aluminum nitride (#187)
functional: PBE
remark: doubtful: the gap is so narrow that the bands may be crossed or inverted
calculated VBM–CBM gap: 0.08 eV
measured: AlN (P63mc): band gap 6.02 eV (298 K, direct)

cubic LaAlO3 (Pm-3m), -0.8% uniaxial strain along [111]
functional: PW91
average volume per atom: 11.0 Å3/atom
measured: unstrained LaAlO3 (Pm-3m): volume 11.08 Å³/atom (diffraction)

2H-tungsten diselenide
functional: LDA+SOC
harmonic mean of the directional hole effective masses: 0.805 m_0
G_H: 42.85 GPa
Hill-averaged Young's modulus: 101.8 GPa
C11: 210.0 GPa
C12: 39.74 GPa
measured: WSe2 (1H monolayer, P63/mmc): hole mass 0.4 m_e (monolayer, doped, scanning SET compressibility); WSe2 (P63/mmc): Young's modulus 258.6 GPa (monolayer)

ScYAl2O6 (#164)
functional: HSE06
calculated VBM–CBM gap: 5.49 eV

ordered Mg0.5Zn0.5Se (#115)
functional: PBE
ρ: 4.070 g cm⁻³
mean nearest-neighbour distance: 2.522 Å
cell length a: 4.143 Å
lattice constant c: 5.886 Å
average Se-site bond length (4 nearest neighbors): 2.542 Å

CuC5N3H4S (P21), at 2 GPa
functional: r2SCAN+D3(BJ)
longest center-to-vertex distance in the S coordination polyhedron: 1.630 Å
(V − V_0)/V_0: -7.670 %

Ir2Si (#194), at 20 GPa
functional: r2SCAN
remark: without LO-TO splitting
highest Γ-point phonon frequency: 402 cm^-1

ordered CdS0.5Se0.5 (#156), +1% axial strain in the [11-20] direction
functional: PBEsol
CBM effective mass: 0.08 m_0

Pb3ZrF10 (#47)
functional: PET-MAD-S 1.6 (machine-learned potential)
lowest ω_opt(Γ) (< 0 if imaginary): -114.1 cm^-1

ScIn2AlO6 (#8)
functional: LDA
CBM effective mass: 0.32 m_0

vacancy-ordered double perovskite cesium hexachlorostannate, -2% biaxial strain parallel to (001)
functional: PBEsol
average volume per atom: 30.4 Å3/atom
measured: unstrained Cs2SnCl6 (Fm-3m): volume 30.77 Å³/atom (diffraction)

cubic rubidium sulfide, under biaxial strain of -3% in the (001) plane, other dimensions fixed
functional: PBE
remark: doubtful
strain energy: 12.34 meV atom⁻¹

TiVS4, 2D slab
functional: PBEsol
remark: doubtful
maximum site-projected spin moment: 0.169 Bohr magnetons

Ti3SiO8 (#10), -1.2% biaxial strain parallel to (001)
functional: HSE03
calculated minimum direct band gap: 2.783 eV

MnOF (#62), -1.5% biaxial strain parallel to (100)
functional: rev-vdW-DF2
density of states within about 0.4 eV of the Fermi energy: 0.213 states/eV per atom
degree of spin polarisation around E_F: 98.03 %
maximum site-projected spin moment: 3.696 Bohr magnetons
strain energy: 4.695 meV atom⁻¹
mean in-plane stress (negative in compression): -4.126 GPa

wurtzite AlAs (P63mc)
functional: PBEsol
average volume per atom: 22.9 Å3/atom
measured: AlAs (F-43m): volume 22.67 Å³/atom (diffraction)